{"formula": "NiPt₅", "sg": "P4/mmm, #123", "xc": "BEEF-vdW", "density of states within about 0.2 eV of the Fermi level [states/eV per atom]": 1.622, "spin polarisation near the Fermi level [%]": -16.77, "largest spin moment on one atom [μB]": 0.834}
{"formula": "Nb₃W₂Mo₂", "sg": "R-3m, #166", "xc": "optB88-vdW", "density of states within about 0.2 eV of the Fermi level [states/eV per atom]": 0.525}
{"formula": "Ta₂Nb₃Pd", "sg": "Cmmm, #65", "xc": "optB88-vdW", "density of states within about 0.2 eV of the Fermi level [states/eV per atom]": 0.926}
{"formula": "Ca₂AgHgAs₂", "sg": "P-6m2, #187", "case": "on the lattice of Ca2AgAuAs2", "xc": "LDA", "density of states within about 0.2 eV of the Fermi level [states/eV per atom]": 0.507}
{"formula": "La₂Ir₄GaSn₃", "sg": "P-4m2, #115", "xc": "GGA-PBEsol", "density of states within about 0.2 eV of the Fermi level [states/eV per atom]": 0.660}
{"formula": "Pd₂NiGe₄", "sg": "R-3m, #166", "case": "on the lattice of Pd2NiSn4", "xc": "r²SCAN", "density of states within about 0.2 eV of the Fermi level [states/eV per atom]": 0.512}
{"formula": "YZrPt6", "sg": "P4/mmm", "xc": "MGGAC", "density of states within about 0.2 eV of the Fermi level [states/eV per atom]": 0.390}
{"formula": "Sr₂ZrTaO₆", "sg": "Fm-3m, #225", "case": "-0.5% uniaxial strain along [110]", "xc": "GGA-PBEsol", "density of states within about 0.2 eV of the Fermi level [states/eV per atom]": 0.190, "energy relative to the unstrained cell [meV/atom]": 0.186, "uniaxial stress, positive in tension [GPa]": -0.878}
{"formula": "MnCo₂Al₅", "sg": "I4/mmm, #139", "xc": "GGA-PBEsol", "density of states within about 0.2 eV of the Fermi level [states/eV per atom]": 0.418, "spin polarisation near the Fermi level [%]": 37.36, "largest spin moment on one atom [μB]": 2.120, "magnetocrystalline anisotropy (positive for an easy axis) [meV/atom]": 0.002, "magnetocrystalline anisotropy per volume (positive for an easy axis) [MJ/m³]": 0.026, "orbital moment of the most magnetic element [μB]": 0.010}
{"formula": "BaAg2Si", "sg": "P63/mmc", "xc": "HSE", "density of states within about 0.2 eV of the Fermi level [states/eV per atom]": 0.291}
{"formula": "Fe₃CoPdNi", "sg": "P3m1, #156", "xc": "HSE", "density of states within about 0.2 eV of the Fermi level [states/eV per atom]": 0.414, "spin polarisation near the Fermi level [%]": -49.38, "largest spin moment on one atom [μB]": 3.200}
{"formula": "YCuSi", "sg": "P4/nmm", "xc": "HSE12", "density of states within about 0.2 eV of the Fermi level [states/eV per atom]": 0.204}
{"formula": "PbHgTe₂", "sg": "C2/m, #12", "xc": "AM05", "density of states within about 0.2 eV of the Fermi level [states/eV per atom]": 0.329}
{"formula": "SbGaSe₂Te", "sg": "R3m, #160", "case": "at 2 GPa", "xc": "rev-vdW-DF2", "remark": "doubtful: the average over energy may be far from the value at the Fermi level itself, and can even change the other way", "density of states within about 0.2 eV of the Fermi level [states/eV per atom]": 0.311}
{"formula": "Heusler NbCo₂Al", "xc": "GGA-PBEsol", "density of states within about 0.2 eV of the Fermi level [states/eV per atom]": 0.377, "mean Fermi velocity [10⁵ m/s]": 2.996, "largest spin moment on one atom [μB]": 0.993, "experiment": "ordered moment = 0.67 μB (for Co)"}
{"formula": "Mg₄Pt₂PdIn", "sg": "R-3m, #166", "case": "on the lattice of Mg4Pt2PdAg", "xc": "HSE", "density of states within about 0.2 eV of the Fermi level [states/eV per atom]": 0.281}